Calculated properties

gallium sesquisulfide (R-3m) was studied in DD-r2SCANH with spin-orbit coupling, where its lowest direct band-to-band transition energy minus band gap in DD-r2SCANH equals 0.44 eV.
AuSrRbTe (P4/mmm) was studied in r2SCAN+rVV10, where its bulk modulus K equals 25 GPa.
Within r²SCAN, Ru15Ti9Ge8 (Amm2) is found to have a density of 9.45 g/cm^3, a formation energy with respect to competing phases of 42 meV/atom, a cohesive energy of 5.96 eV per atom and a Fermi-level density of states of 0.20 per eV per atom.
Within r²SCAN, NbCo6Sn3 (P63/m) is found to have a net magnetic moment μ of 0.89 Bohr magnetons per atom.
InBa3As3 (Pnma) was studied in HSE, where its computed smallest direct band-gap energy E_g,dir equals 1.07 eV.
rutile-type zirconium oxide (P42/mnm) was studied in r²SCAN, where its self-trapped hole (STH) binding energy equals 0.31 eV and its self-trapped hole level depth equals 1.55 eV.
Within r²SCAN, the (0001) surface of Mn3Co12Ir17B (P3m1) (slab: large) is found to have a *H2O adsorption energy ΔE from r2SCAN of -0.66 eV.
InBe2CuSe4 (I-4) was studied in HSE, where its net magnetic moment μ equals 0.00 Bohr magnetons per atom.
Experimentally, AgFeO2 (R-3m) has an optical gap of 1.82 eV (3-layer polytype, powder, diffuse reflectance). delafossite silver iron oxide (R-3m) was studied in r²SCAN, where its computed electronic band gap equals 0.94 eV.
Within r2SCAN+rVV10, Cd3HgTeS3 (Cm) is found to have an enthalpy of formation of -0.56 eV per atom.
Ga6In8O21 (P63/m) was studied in r²SCAN, where its net magnetic moment μ equals 0.00 Bohr magnetons per atom.
Co5FeTa2B2 (P4/mbm) was studied in r²SCAN, where its modulus of rigidity equals 149 GPa and its modulus of elasticity in tension equals 373 GPa.
Within r²SCAN, the (110) α-PbO2-type stannic oxide surface is found to have a surface energy σ of 1.50 J/m^2.
Within r²SCAN, the (001) surface of LiLa2BiO6 (P21/c) is found to have a surface energy σ of 0.90 J/m^2.
Within r2SCAN+rVV10, Th2CBi2 (R-3m) is found to have a density of 10.61 g/cm^3, a formation energy with respect to competing phases of 359 meV/atom, a cohesive energy of 5.41 eV per atom and a Fermi-level density of states of 0.50 per eV per atom.
AgBiCr4O14 (I4) was studied in HSE, where its computed smallest direct band-gap energy E_g,dir equals 3.22 eV.